Calculated properties

monoclinic MgZn$_{2}$S$_{3}$ (space group Cc) by DFT-r2SCAN -> mean atomic volume 20.6 Å³ per atom
orthorhombic MgIn$_{2}$GeN$_{4}$ (space group Pmn2$_{1}$), (100) slab by r2SCAN+rVV10 -> surface energy per unit area 1.87 J m-2
rhombohedral PbHf(BO$_{3}$)$_{2}$ (space group R-3) by DFT-r2SCAN -> modulus of rigidity 50 GPa, E-modulus 130 GPa
cubic PbIn$_{31}$N$_{32}$ (space group Pm-3m) by r2SCANh -> volumetric mass density 8.68 g cm⁻³, decomposition energy (negative if stable) 211 meV atom⁻¹
HoFe4Al8 (space group I4/mmm) by DFT-r2SCAN -> mean energy for a set of vacant lattice sites 1.91 eV
orthorhombic La$_{3}$SiN (space group Pnma), compare: mixture by PBEsol against the same mixture relaxed again -> PBEsol decomposition energy ΔE$_{decomp}$ (compound minus competing-phase mixture) 26 meV atom⁻¹
tetragonal Bi$_{7}$MnGa$_{16}$S$_{32}$ (space group I4) by DFT-r2SCAN -> calculated band-gap energy 0.67 eV
Hg2InSb5 (space group Cm) by r2SCAN+rVV10 -> mean atomic volume 28.8 Å³ per atom
cubic WRu$_{2}$Be (space group Fm-3m), (331) slab by DFT-r2SCAN -> surface energy per unit area 3.36 J m-2
orthorhombic Lu$_{2}$Ir$_{5}$B$_{4}$ (space group Fmmm), (130) slab by DFT-r2SCAN -> surface energy per unit area 2.13 J m-2
tetragonal CsK$_{2}$CrO$_{4}$ (space group I-42m) by r2SCAN+U (remark: the magnetic order is undecided) -> site magnetic moment (max.) 0.78 μB, μ_0M_s 0.07 T, ferromagnetic stabilization energy relative to the lowest competing magnetic order 0.0 meV per magnetic atom
monoclinic KCu$_{3}$Te$_{2}$ (space group C2/m) by r2SCAN+rVV10 -> mean atomic volume 22.8 Å³ per atom; vs measured: volume 23.66 Å³/atom (diffraction)
orthorhombic NiRh$_{2}$Te$_{2}$ (space group Ibam) by DFT-r2SCAN -> incompressibility 139 GPa
tetragonal AgCdAlTe$_{3}$ (space group I-42d), (103) slab by DFT-r2SCAN -> surface energy per unit area 0.31 J m-2
tetragonal Sr$_{2}$Pt$_{7}$AlAs$_{3}$ (space group I-4m2) by DFT-PBEsol -> modulus of rigidity 43 GPa, E-modulus 116 GPa
tetragonal Y$_{5}$GeS$_{4}$ (space group I4/m) by r2SCAN+rVV10 -> incompressibility 93 GPa
rhombohedral (CS$_{2}$)(S$_{12}$) (space group R-3m) by r2SCAN+rVV10 -> mean atomic volume 25.4 Å³ per atom; vs measured: volume 25.30 Å³/atom (diffraction)
tetragonal AgCd$_{2}$AlTe$_{4}$ (space group I-42m), $\mathrm{Li_{Al}}$ center by the study of a defect (r2SCAN+rVV10, against HSE06's band edges) -> defect formation energy E$_{f}$ (E$_{F}$ at midgap, most favorable chemical potentials) 0.83 eV
monoclinic FeRh$_{2}$Se$_{4}$ (space group C2/m) by r2SCAN+rVV10 -> site magnetic moment (max.) 3.21 μB, μ_0M_s 0.00 T, modulus of the electron spin polarization P(E$_{F}$) 0.00 %, ferromagnetic stabilization energy relative to the lowest competing magnetic order -55 meV per magnetic atom
tetragonal TaPd$_{12}$Sn$_{3}$ (space group P4/mmm), (001) slab by RPBE -> hydrogen adsorption energy calculated with the RPBE functional -0.10 eV
Mg5ZnO6 (space group C2/m) by DFT-HSE06 -> formation energy per atom -2.57 eV/atom
orthorhombic ErAgSe$_{2}$ (space group P2$_{1}$2$_{1}$2$_{1}$) by DFT-HSE06 (remark: 4f levels left out) -> calculated E$_{g}$ (direct) 1.96 eV
2H β-CuSCN, $\mathrm{As_{S}}$ center by r2SCAN, against HSE06's band edges -> acceptor ionization energy 1.24 eV, depth ΔE of the deepest defect level from the closer of E$_{c}$ and E$_{v}$ 1.24 eV
trigonal Ge$_{2}$As$_{2}$Te$_{5}$ (space group P-3m1) by rev-vdW-DF2 -> volumetric mass density 6.25 g cm⁻³, decomposition energy (negative if stable) 7 meV atom⁻¹; vs measured: density 6.3 g/cm³ (trigonal, X-ray density)
tetragonal ordered Ga$_{0.5}$Al$_{0.5}$Sb (space group P-4m2) by DFT-HSE06 -> calculated E$_{g}$ (direct) 1.26 eV, calculated band gap with SOC 0.87 eV
beta-MgMoO$_{4}$ by DFT-HSE06 -> calculated E$_{g}$ (direct) 5.23 eV, calculated band gap with SOC 5.20 eV; vs measured: optical gap 4.97 eV (the energy at which the edge's Urbach tails converge, from 100 to 500 K, by optical absorption, on a single crystal)
C40 NbSi2 (space group P6222), (22-43) surface by DFT-r2SCAN -> work function φ 4.40 eV; vs measured: NbSi2 (P6222): work function 4.19 eV (298 K)
cubic ordered W$_{0.75}$Mo$_{0.25}$ (space group Fm-3m), In at infinite dilution by DFT-r2SCAN -> solution enthalpy ΔH$_{sol}$ of indium 1.49 eV, In dissolution enthalpy under solute-saturated conditions 1.56 eV, V(cell with one In solute) − V(pristine cell) 3.5 Å^3, binding energy between a vacancy and a solute In atom 0.64 eV
orthorhombic ScNbNi$_{6}$ (space group Pmm2) by DFT-r2SCAN -> calculated band-gap energy 0.00 eV
monoclinic Ca$_{3}$Al$_{8}$RhO$_{16}$ (space group Cm), temperature: 600, phases: crystal by DFT-r2SCAN -> mean atomic volume of the crystalline phase from first-principles MD at 600 K 10.45 Å³ per atom
tetragonal Ba$_{3}$SiO$_{5}$ (space group I4/mcm) by r2SCAN+rVV10 -> mean atomic volume 16.4 Å³ per atom; vs measured: volume 16.62 Å³/atom (diffraction)
monoclinic Ag$_{16}$Hg$_{7}$TiSn$_{8}$Se$_{8}$S$_{24}$ (space group Cm) by r2SCAN+rVV10 -> modulus of rigidity 11 GPa, E-modulus 32 GPa